DFT results

Sr$_{7}$Ge$_{2}$S$_{6}$ (No. 42) / r2SCAN meta-GGA / cell volume per atom: 29.5 Å³/atom
BiSb$_{4}$Te$_{2}$ (No. 12) / r²SCAN+D4 / cell volume per atom: 32.1 Å³/atom
Mg15BeS16 (I-43m) / r²SCANh / cell volume per atom: 22.0 Å³/atom
V$_{4}$Ga$_{2}$C$_{3}$ (No. 194) / r2SCAN meta-GGA / cell volume per atom: 11.2 Å³/atom
FeRhIrGe (No. 119) / r2SCAN meta-GGA / cell volume per atom: 13.6 Å³/atom
Ga$_{2}$Al$_{4}$O$_{9}$ (No. 12) / HSE06 hybrid DFT / cell volume per atom: 9.7 Å³/atom
CoO(OH) (No. 186), no spin / r²SCAN+rVV10 / cell volume per atom: 7.6 Å³/atom [measured: CoO(OH) (P63/mmc): volume 7.77 Å³/atom (diffraction)]
ordered Hg$_{0.25}$Cd$_{0.75}$In$_{2}$Se$_{4}$ (No. 115) / r²SCAN+rVV10 / cell volume per atom: 26.4 Å³/atom
ordered CaHf$_{0.25}$Zr$_{0.75}$S$_{3}$ (No. 146) / r2SCAN meta-GGA / cell volume per atom: 23.9 Å³/atom
Zr$_{2}$Ru$_{4}$PbSn (No. 123) / r2SCAN meta-GGA / cell volume per atom: 17.0 Å³/atom
Lu$_{15}$AgTi$_{7}$WO$_{40}$ (No. 1) / r²SCANh / cell volume per atom: 14.0 Å³/atom
Th$_{2}$CSb (No. 166) / r2SCAN meta-GGA / cell volume per atom: 25.2 Å³/atom
ordered HgIn$_{0.5}$GaAl$_{0.5}$S$_{4}$ (No. 5) / HSE06+D3 / cell volume per atom: 22.6 Å³/atom
Sn$_{2}$Se$_{3}$ (No. 12) / r²SCAN+rVV10 / cell volume per atom: 26.8 Å³/atom
Y2NiSi3 (Fddd) / DFT (PBEsol) / cell volume per atom: 18.0 Å³/atom
WPd$_{12}$ (No. 204) / r2SCAN meta-GGA / cell volume per atom: 15.5 Å³/atom